When stishovite (SiO2) (space group P42/mnm) (+2.4% uniaxial strain along [110]) is calculated with PBE, the calculated band gap is 4.81 eV. As measured, unstrained SiO2 (P42/mnm) has an optical gap of 8.75 eV (single crystal, 290 K, optical absorption threshold).
When MgCd$_2$Te$_3$ (magnesium cadmium telluride) (space group I$\bar{4}$m2) is calculated with PBE+D3, the calculated band gap is 1.19 eV.
When ordered PbZr$_{0.5}$Ti$_{0.5}$O$_3$ (space group Amm2) is calculated with GW (G0W0@PBE), the calculated band gap is 2.81 eV.
We ran PBE+rVV10L on ordered Hf$_{1.5}$Zr$_{0.5}$N (space group Amm2) (under biaxial strain of -3% in the (001) plane) and found that its calculated band gap is 0.00 eV.